Computed values

Crystal, Symmetry, System, Method, Remark, Result, experiment
cubic perovskite SrTaO3, No. 221, -, r2SCAN, -, theoretical band gap 0.00 eV, -
MgZnMo2O8, P2, -, HSE06@PBE, -, theoretical smallest direct gap 4.211 eV, -
PbSnO3, P4/mbm, -, HSE06+BSE, -, median energy of the optical transitions 6.000 eV, -
MgBe3Se4, No. 215, "+3% biaxial strain in the (001) plane, other dimensions held", PBEsol, -, mean electron mass 0.44 electron masses, -
Co4RuNi, No. 187, -, LDA, -, volume 10.6 Å³ per atom, -
Na2Cu3O4, Immm, -, r2SCAN, -, volume 11.0 Å³ per atom, -
TiCr2Pd9, P4/mmm, -, MACE-MPA-0 (machine-learned potential), -, lowest optical phonon at the zone centre (negative if imaginary) 75.78 cm⁻¹, -
FeAsP, P2/m, -, SCAN+rVV10, -, energy of formation -0.34 eV per atom, -
MgAuSb, No. 216, -, PET-OMAD-S (machine-learned potential), -, lowest optical phonon at the zone centre (negative if imaginary) 119.9 cm⁻¹, -
ScCoGeC, No. 26, -, BEEF-vdW, doubtful: it includes the strain energy of another functional's geometry, energy of formation -0.01 eV per atom, -
ZrCuF6, No. 225, on the lattice of ZrAuF6, PBEsol, -, net moment 0.12 μB per atom, -
Sn6C5Si5, No. 156, -, HSE06, doubtful: it includes the strain energy of another functional's geometry, energy of formation 0.71 eV per atom, -
Co2RhAl4, No. 166, -, PBEsol, -, elastic constant C33 281.5 GPa; elastic constant C44 79.91 GPa; Poisson's ratio (Hill average) 0.262; longitudinal speed of sound in a polycrystal 6.913 km/s; transverse speed of sound in a polycrystal 3.924 km/s; elastic Debye temperature 548.9 K, -
MgV3N, No. 221, -, LDA, -, density of states within about 0.2 eV of the Fermi level 1.522 states/eV per atom; largest spin moment on one atom 0.000 μB, -
zincblende AlN, -, at 6 GPa, SCAN+rVV10, -, volume 10.1 Å³ per atom, AlN (P63mc) at ambient pressure: volume = 10.43 Å³/atom (diffraction)
Hf2Ti2In2AlGa, No. 25, -, HSE12, -, density of states within about 0.4 eV of the Fermi level 0.436 states/eV per atom, -
C2H8CdN2O4Te2, No. 14, at 8 GPa, r2SCAN+rVV10, -, volume 10.6 Å³ per atom, -
Al3BP3Sb, Amm2, -, MACE-MPA-0 (machine-learned potential), without LO-TO splitting, top optical phonon 459 cm⁻¹, -
Zn2Ni12CuAg, No. 65, -, PBEsol, -, volume 11.1 Å³ per atom, -
Be6CdHgSe8, No. 216, -, PBEsol, -, lowest optical phonon at the zone centre (negative if imaginary) 46.39 cm⁻¹; mean electronic relative permittivity 7.058; onset of strong absorption (10 per μm) 2.893 eV; reflectance at 589 nm 25.75 %; refractive index at 589 nm 3.052; extinction coefficient at 589 nm 0.155, -
Ba2ZrSnO6, No. 123, -, MACE-MPA-0 (machine-learned potential), -, energy of formation -2.86 eV per atom, -
MnPd2In, No. 139, -, MACE-MPA-0 (machine-learned potential), doubtful: it relaxed to a cell whose proportions differ from the given one's by over 8%, bulk modulus 128 GPa, -
ZrNbFe2P2, No. 31, +4.5% shear strain between [001] and [010], mTASK, "doubtful: the average over energy may be far from the value at the Fermi level itself, and can even change the other way", density of states within about 0.4 eV of the Fermi level 0.535 states/eV per atom, -
PdCu5Sn2, Pmm2, -, HSE06, -, theoretical band gap 0.00 eV, -
C10H2F4O2Te, P-1, -, GAM, doubtful: it includes the strain energy of another functional's geometry, energy of formation -0.44 eV per atom, -
GdAgSe2, I41md, at 3 GPa, PBEsol, -, net moment 1.75 μB per atom, -
Ag2SnSe2Te, Cmc21, at 0.5 GPa, HSE06, -, theoretical band gap 0.86 eV, -
ScU3Cu8Si8, No. 107, +1.5% biaxial strain in the (001) plane, MACE-MPA-0 (machine-learned potential), -, "energy relative to the unstrained cell 2.693 meV/atom; mean in-plane stress, positive in tension 1.814 GPa", -
Hf2ScN, No. 194, -, PBEsol, -, lowest optical phonon at the zone centre (negative if imaginary) 37.35 cm⁻¹, -
Cs2TiWN4, I-4, -, MACE-MPA-0 (machine-learned potential), without LO-TO splitting, top optical phonon 1024 cm⁻¹, -
TiNbMo2O6, No. 146, at 10 GPa, r2SCAN, -, density of states within about 0.2 eV of the Fermi level 0.276 states/eV per atom; spin polarisation near the Fermi level -70.56 %; largest spin moment on one atom 1.715 μB, -
MgTlO6I, P312, -, PBEsol, without LO-TO splitting, top optical phonon 680 cm⁻¹, -